r²SCAN+D3(BJ) gives the (112̄0) face of Al3 As1 P2 (P3m1) (film thickness 9.8 Å) an ionization energy of 5.83 eV.
AM05 gives the (001) face of alpha-Sr₂VO₄ (film thickness 6.3 Å) a density of states within about 0.2 eV of the Fermi level of 0.385 states/eV per atom, a spin polarisation near the Fermi level of 82.20 % and a largest spin moment on one atom of 0.631 μB.
DFT-r2SCAN gives niobium on the tin site in O7 Sn2 Sr3 (Cmcm) (1/4 substitution) a lattice constant a of 20.47 Å, a lattice constant b of 5.837 Å, a lattice constant c of 5.751 Å, a mean distance from the doped site to its 6 nearest neighbours of 2.044 Å and a change in volume per atom of 0.306 %.
non-SCC DFTB+LJ (tight binding) predicts that the (110) surface of BN (F-43m) (11.5 Å film) has a surface energy of 1.73 J/m².
DFT-PBE gives the (110) face of chalcopyrite silver gallium selenide (film thickness 6.4 Å) an electron affinity of 4.15 eV.
GFN1-xTB (tight binding) gives SnSi9C2 (Cm) a density of states within about 0.4 eV of the Fermi level of 0.144 states/eV per atom.
r²SCAN+D3(BJ)-ATM predicts that silver on the cadmium site in ordered Cd₀.₁₂₅Zn₀.₈₇₅S (P3m1) (1/4 substitution) (remark: doubtful: it includes the strain energy of another functional's geometry) has a substitution energy of 1.91 eV.
DFT-PBEsol predicts that lithium on a lattice site in hexagonal close-packed magnesium (1/36 substitution) has a density of states within about 0.4 eV of the Fermi level of 0.391 states/eV per atom.
DFT (LDA) predicts that hexagonal tantalum diboride (ε_biaxial = +0.75%, strain plane (0001)) has a density of states within about 0.4 eV of the Fermi level of 0.317 states/eV per atom.
DFT (LDA) gives the (112̄0) face of Ag1 As2 Co1 (P3̄m1) (film thickness 3.8 Å) (remark: doubtful: it includes the strain energy of another functional's geometry) a surface energy of 0.79 J/m².
SevenNet-0 (machine-learned potential) gives the (101) surface of EuCo2As2 (I4/mmm) (11.1 Å film) a surface energy of 0.78 J/m².
DFT-PBEsol gives Al substituting for Ge (site 3 of 9) in SnGe3 (P3m1) (1 in 27) a calculated gap between filled and empty levels of 0.000 eV.
MACE-MPA-0 (machine-learned potential) gives Ag4 Au1 Eu1 (Cmmm) a formation energy of -0.25 eV per atom.
When bulk SiO2 (P42/mnm) is measured, the optical gap is 8.75 eV (single crystal, 290 K, optical absorption threshold). HSE06@PBE gives the (001) face of stishovite (silica) (P4₂/mnm) (film thickness 5.4 Å) a calculated band gap of 6.03 eV.
DFT-PBE gives Bi1 La2 O2 (I4/mmm) a formation energy of -2.67 eV per atom.
In experiments on GaSe (P63/mmc), the band gap is 1.94 eV (photoconductivity onset). r²SCAN+D4 predicts that β-GaSe (P63/mmc) has a calculated band gap of 1.33 eV.